K₂S (potassium sulfide) (Fm-3m) by the Bethe-Salpeter equation (on r2SCAN's bands) => total oscillator strength f_tot of the first bright exciton 3.77 per nm³, oscillator strength of the first bright exciton along its strongest polarization direction 3.8 per nm³, BSE binding energy of the lowest singlet exciton 0.702 eV, energy of the first bright exciton relative to the lowest singlet exciton 0.000 meV, splitting between the lowest singlet and the first non-dark singlet 0.000 meV
SnCaN₂ (R-3m) by DFT-r2SCAN => CBM effective mass 0.21 m0
SrBeF4 (P21/c), temperature: 300 by DFT-r2SCAN => maximum directional lattice thermal conductivity at room temperature from the Boltzmann transport equation with r2SCAN 1.31 W m-1 K-1, isotopically pure average lattice thermal conductivity at room temperature (r2SCAN, BTE) 1.25 W m-1 K-1, τ_4ph⁻¹/τ_tot⁻¹ for heat-carrying modes (r2SCAN-BTE, T = 300 K) 17 %, phonon mean free path at which the normalized cumulative κL reaches 0.5 (BTE with r2SCAN, T = 300 K) 4.4 nm, a-axis lattice thermal conductivity at room temperature (r2SCAN, phonon BTE) 1.28 W m-1 K-1, BTE-calculated b-direction phonon thermal conductivity κph at room temperature in r2SCAN 1.23 W m-1 K-1
TiNb2Re (F-43m) by DFT-r2SCAN => root mean square Fermi velocity 5.36 10⁵ m/s
ScHI₂ (R3m), temperature: 300, carriers: holes, doping: 19 by AMSET in r2SCAN with spin-orbit coupling => hole mobility at room temperature (AMSET) 29 cm²/Vs, S (AMSET, p = 10¹⁹ cm⁻³, T = 300 K) 317 μV/K, maximum p-type power factor at room temperature from AMSET 9.8 μW/(cm K²)
antifluorite sodium oxide by HSE06+D3 => mean atomic volume 13 Å^3/atom [measured: volume = 14.25 Å³/atom (diffraction)]
Li₅Na₃Si₂O₈ (C2/c) by DFT-r2SCAN => high-frequency dielectric constant 2.46, lowest optic-mode frequency ω_opt,min 65 cm^-1, top of the phonon spectrum at Γ with the LO–TO correction applied 993 cm^-1, inverse effective dielectric constant (1/ε∞ − 1/ε_0) 0.297
As₂Te (P-3m1), nonmagnetic calculation by r2SCAN+D4 => formation enthalpy 0.1 eV/atom
TlLiO₂ (R-3m) by r2SCAN, of the electrons alone => optical refractive index 2.239, birefringence δ 0.291
RhSrKH₆ (F-43m) by DFT-r2SCAN => ε∞ (r2SCAN) 3.43
Nb₂Ba₃O₇ (I4/mmm), wavelength: 633, thickness: 200 by DFT-PBEsol => minimum principal-axis plasma energy ħω_p,min 1.02 eV, plasma frequency anisotropy ωp,mid/ωp,max along the principal axes 1, width of the transparency window above the lowest plasmon 0.85 eV, 633 nm reflectivity 8 %, plasmonic quality factor −ε1/ε2 at 633 nm 0.00, CIELAB L* 25
SnTiZn₄O₈ (Pmc2₁) by PBE0 => formation enthalpy -1.9 eV/atom
BeNaN (P4/nmm), carriers: electrons by PBEsol, with the gap widened to HSE06's => electronic dielectric constant with a scissor shift to the HSE06 band gap 4.1, static permittivity εs (HSE06-corrected band gap) 10.2
BiTaO4 (P2/c) by DFT-HSE06 => computed bandgap energy 3.9 eV [measured: BiTaO4 (P-1): band gap = 3.06 eV (powder, UV-vis diffuse reflectance)]
Mn₃As₂ (Pn-3m) by r2SCAN+rVV10 => formation enthalpy -0.3 eV/atom
ScSiH (Cmcm) by DFT-r2SCAN => electrical resistivity at 300 K 19 μΩ·cm
PdLaGe (Pnma) by DFT-r2SCAN => mean atomic volume 22 Å^3/atom
BaLaAgBr6 (P-6) by DFT-r2SCAN => high-frequency dielectric constant 4.12
Mg₂BaF₆ (Fm-3m) by DFT-HSE06 => low-frequency dielectric constant 8
CdPd₂Sr₂ (Immm) by DFT-r2SCAN => mass density 6.54 g/cc, E_hull (compound itself excluded from the hull) -6 meV per atom, atomisation energy per atom 3.18 eV/atom, D(EF) 0.45 per eV per atom
cadmium silicon phosphide chalcopyrite by DD-r2SCANH with spin-orbit coupling => minimum direct energy gap less the fundamental gap with the dielectric-dependent hybrid DD-r²SCANH 0.00 eV
beta-sodium borohydride (P4₂/nmc) by r2SCAN+rVV10 => magnetic moment per atom 0.0 Bohr magnetons per atom
TiCoKO₄ (C2) by the Bethe-Salpeter equation (on r2SCAN's bands) => total oscillator strength f_tot of the first bright exciton 0.21 per nm³, E(S1) − E(T1) 613.9 meV, oscillator strength of the first bright exciton along its strongest polarization direction 0.6 per nm³, BSE binding energy of the lowest singlet exciton 1.557 eV, energy of the first bright exciton relative to the lowest singlet exciton 809 meV, splitting between the lowest singlet and the first non-dark singlet 716 meV
GeAs₄S₄ (I4₁/a) by r2SCAN, of the electrons alone, at long wavelengths => birefringence δ 0.176, optical refractive index 2.776